Computed values

ScNiSi3 (#65), (100) slab, NSP calculation | r²SCAN | surface energy: 1.63 J/m²
MgTiN2 (I41/amd) | r²SCAN | volume: 9.7 Å³ per atom
Cr5GeB2 (I4/mcm) | r²SCAN | shear modulus: 139.5 GPa | Young's modulus: 322 GPa
FeO (C2/c) | r2SCAN+U | largest atomic moment: 3.39 μB | magnetisation: 0.00 T | lead of parallel spins over the best other order: -52 meV per magnetic atom [experimental value: FeO (Fm-3m): ordered moment 4.03 μB (for Fe, for the composition Fe₀.₉₉O, at 8 K, by neutron diffraction, on a powder)]